r2SCAN+SOC run on Sc4Ag2LiAl [#166] finished: atomic volume = 20 Å³ per atom
MACE-MPA-0 (machine-learned potential) run on Hf7Ru [#139] (remark: doubtful: it relaxed to a cell whose proportions differ from the given one's by over 8%) finished: atomic volume = 21 Å³ per atom
DFT (r2SCAN) run on SiO2 [P1], -1% uniaxial strain along [100] finished: atomic volume = 17 Å³ per atom [experimental value: unstrained SiO2 (P1): volume = 14.74 Å³/atom (diffraction)]
WC run on LiAg2PCl6 [#146] finished: atomic volume = 30 Å³ per atom
CHGNet 0.3.0 (machine-learned potential) run on Ba2YFe3O8 [#123], (100) in-plane biaxial strain of -0.75% finished: atomic volume = 14 Å³ per atom
DFT (PBEsol) run on CsKMgPb [Amm2] finished: atomic volume = 43 Å³ per atom
BEEF-vdW run on C10H4Cl5NO2S [#2], under uniaxial strain of -2% in the [001] direction finished: atomic volume = 17 Å³ per atom [experimental value: unstrained C10H4Cl5NO2S (P-1): volume = 15.86 Å³/atom (294 K, diffraction)]
DFT (PBEsol) run on In4GaN4As [#119] finished: atomic volume = 17 Å³ per atom
DFT (PBEsol) run on Cr2Pd3Pt5 [#6], opposite spins on successive (001) layers finished: atomic volume = 14 Å³ per atom
optB88-vdW run on RuOCl2 [#71], P = 6 GPa finished: atomic volume = 17 Å³ per atom
DFT (r2SCAN) run on Ba3MgTa2S9 [P-3m1] finished: atomic volume = 24 Å³ per atom
r2SCAN+D3(BJ) run on Hf2ZrTiSe8 [#3] finished: atomic volume = 24 Å³ per atom
DFT (r2SCAN) run on La3Li2Sn2 [#71] finished: atomic volume = 30 Å³ per atom
DFT (PBEsol) run on CsAuHgO2 [Cmme] finished: atomic volume = 22 Å³ per atom
DFT (PBEsol) run on CoPd3Pt3 [#160], FM ordering finished: atomic volume = 14 Å³ per atom
BEEF-vdW run on SnSi7C2Ge6 [#160], (0001) in-plane biaxial strain of +1.6% finished: atomic volume = 20 Å³ per atom